NiAs-type CuSn / r2SCAN meta-GGA / bulk modulus B_0: 90 GPa
BeB2C2 (Pmmn) / r²SCAN+rVV10 / bulk modulus B_0: 204 GPa
BeB2N2 (Pnnm) / r2SCAN meta-GGA / bulk modulus B_0: 291 GPa
AgMoO(PO4) (C2/c) / r²SCAN+U / bulk modulus B_0: 115 GPa
CsMgCl3·6H2O (C2/c) / r2SCAN meta-GGA / bulk modulus B_0: 18 GPa
ZrTiO4 (Cmcm) / r2SCAN meta-GGA / bulk modulus B_0: 73 GPa [lab value: ZrTiO4 (columbite-type (alpha-PbO2), disordered cations, Pbcn): bulk modulus 144 GPa (ceramic, 300 K, high-pressure x-ray diffraction)]
CaCuBi (P63/mmc) / r2SCAN meta-GGA / bulk modulus B_0: 51 GPa
V3Co9Si4 (Pm-3m) / GGA-PBEsol / bulk modulus B_0: 238 GPa